Computed values

When the (10-10) facet of InAlS3 (indium aluminum sulfide) (space group R-3) (film thickness 5.5 Å) is calculated with SevenNet-0 (machine-learned potential), the specific surface energy is 0.12 J/m^2. When ordered Al0.25In0.75N (space group P-43m) is calculated with DFT-PBEsol, the Hill-averaged shear modulus GH is 64.61 GPa, the Hill Young's modulus EH is 169.6 GPa, the ΔH_mix relative to InN (F-43m) and AlN (F-43m) is 32.76 meV/atom, the VRH Poisson's ratio is 0.312, the Vickers hardness HV from an empirical formula is 9.756 GPa and the longitudinal wave speed cL in a polycrystal is 6.125 km/s. When a substitutional indium impurity at the zirconium site in scheelite-type zirconium silicate (doped with 25% indium) is calculated with DFT-PBE, the total magnetization of the cell is 0.998 μ_B and the largest local spin magnetic moment μ_spin is 0.077 μ_B. We ran DFT (r2SCAN) on the (11-20) facet of R8 tin (hydrogen-terminated film, 12.7 Å thick) and found that its theoretical VBM–CBM gap is 0.27 eV. Experiment gives bulk Sn (α, Fd-3m) a band gap of 0.0 eV (0 K). We ran DFT-PBE on hcp silver and found that its near-Fermi-level density of states (DOS, window half-width ≈ 0.2 eV) is 0.295 states/eV per atom. We ran DFT-PBEsol on CsAg2Cl2I (space group P21/m) and found that its atomic volume is 31.7 Å³/atom. We ran RPBE on the (0 1 0) facet of Nb-W compound NbW2 (space group Cmmm) (film thickness 6.8 Å) (remark: doubtful: it includes the strain energy of another functional's geometry) and found that its specific surface energy is 2.84 J/m^2. We ran HSE06@PBE on the (1 0 0) facet of silver selenide (space group Cmcm) (film thickness 9.0 Å) and found that its ionization potential (IP) is 5.96 eV. We ran hybrid DFT (HSE06) on the (1 0 0) facet of LaSi2TaO8 (space group I-4m2) (film thickness 6.9 Å) and found that its E_vac − E_CBM is 3.60 eV. When HfZrSi2O8 (space group I-4m2) is calculated with DFT-PBEsol, the theoretical VBM–CBM gap is 4.78 eV. We ran DFT-PBEsol on the (1 0 0) facet of ordered W0.5Mo0.5Si2 (space group C2/m) (film thickness 11.8 Å) (remark: doubtful: it includes the strain energy of another functional's geometry) and found that its specific surface energy is 2.70 J/m^2. We ran hybrid DFT (HSE06) on the (1 0 0) facet of Al2GaAs3 (aluminum gallium arsenide) (space group I-4m2) (film thickness 10.0 Å) and found that its E_vac − E_CBM is 4.27 eV. When β-cesium chromium trichloride is calculated with DFT (r2SCAN) (remark: not the ground state), the total magnetic moment per atom is 0.80 Bohr magnetons per atom. We ran DFT-PBEsol on Se substituting for N (site 2 of 6) in ScAlN2 (space group P3m1) (1 in 18) and found that its total magnetization of the cell is 1 μ_B and its largest local spin magnetic moment μ_spin is 0.118 μ_B. When AuBe (space group P213) is calculated with PET-MAD-S 1.6 (machine-learned potential), the atomic volume is 13.0 Å³/atom. In the lab, AuBe (P213) shows a volume of 12.71 Å³/atom (diffraction). When Na6AuAgO4 (sodium gold silver oxide) (space group Cmmm) is calculated with DFT-PBE, the bulk modulus B0 is 38 GPa. When the (100) surface of CdZnTe2 (space group Pmn21) (6.8 Å film) is calculated with DFT-PBE, the theoretical minimum vertical band gap is 1.883 eV. We ran DFT (LDA) on BaNiS2 (barium nickel sulfide) (space group P4/nmm) and found that its formation energy from the elements is -1.48 eV per atom. We ran hybrid DFT (HSE06) on the (11-20) facet of Al3BiAsSb (space group P3m1) (film thickness 8.6 Å) and found that its E_vac − E_CBM is 3.82 eV. When PbGeSi4N8 (space group Pm) is calculated with DFT-PBEsol, the CBM effective mass is 0.51 m0. When a substitutional antimony impurity at the zinc site in ordered Hg0.5Zn0.5Te (space group R3m) (1 of 7 replaced) is calculated with DFT (r2SCAN) (remark: doubtful), the substitution energy E_sub is 2.23 eV. When the neutral magnesium vacancy (site 2 of 2) in ordered Mg0.6Zn0.4O (space group R-3m) (cell size N_atoms = 40) is calculated with DFT (r2SCAN), the total magnetization of the cell is 2 μ_B and the largest local spin magnetic moment μ_spin is 0.216 μ_B. When a substitutional nitrogen impurity at the oxygen site in zinc oxide (doped with 5.56% nitrogen) is calculated with DFT-PBEsol, the theoretical largest gap near EF is 0.523 eV and the theoretical ε(lowest unoccupied) − ε(highest occupied) is 0.000 eV. When undoped ZnO (P63mc) is measured, the band gap is 3.37 eV (powder, 10 K, photoluminescence). We ran DFT-PBEsol on the (0 1 0) facet of TaNbO5 (tantalum niobium oxide) (space group Cm) (film thickness 3.9 Å) and found that its E_vac − E_CBM is 3.94 eV. When CdHgZnTe3 (cadmium mercury zinc telluride) (space group Cm) is calculated with DFT-PBEsol (remark: doubtful: the gap is so narrow that the bands may be crossed or inverted), the theoretical minimum vertical band gap is 0.062 eV. We ran DFT-PBEsol on the (0 0 1) facet of Pb2P2S7 (space group C2) (film thickness 7.3 Å) and found that its specific surface energy is 0.14 J/m^2. When the (010) surface of Zn2CdHg3Te6 (space group Cm) (20.1 Å film) is calculated with DFT (r2SCAN), the average nearest-neighbor distance is 2.708 angstrom, the height difference between the highest and lowest nuclei in the film is 18.71 angstrom and the minimum nearest-neighbour distance is 2.580 angstrom. When the Fe-Co-Al compound Fe2Co3Al (space group P4/mmm) is calculated with DFT (r2SCAN), the total magnetic moment per atom is 1.69 Bohr magnetons per atom. We ran PET-OMAD-S (machine-learned potential) on Ta4NbVN6 (tantalum niobium vanadium nitride) (space group P-6) and found that its Hill-averaged shear modulus GH is 170.8 GPa, its Hill Young's modulus EH is 427.8 GPa, its elastic tensor component C11 is 477.4 GPa, its elastic tensor component C12 is 213.4 GPa, its elastic tensor component C13 is 147.6 GPa and its elastic tensor component C33 is 624.8 GPa. When the (1 1 0) facet of lanthanum monoxide (space group Fm-3m) (film thickness 7.2 Å) is calculated with SevenNet-l3i5 (machine-learned potential), the specific surface energy is 0.82 J/m^2. When the (1 0 0) facet of aluminum tantalate (space group C2/m) (film thickness 5.8 Å) is calculated with DFT (LDA) (remark: doubtful: it includes the strain energy of another functional's geometry), the specific surface energy is 0.96 J/m^2. When the (1 0 1) facet of ordered Hf0.2Zr0.8O2 (space group I4/m) (film thickness 8.5 Å) is calculated with DFT-PBE, the theoretical minimum vertical band gap is 3.850 eV.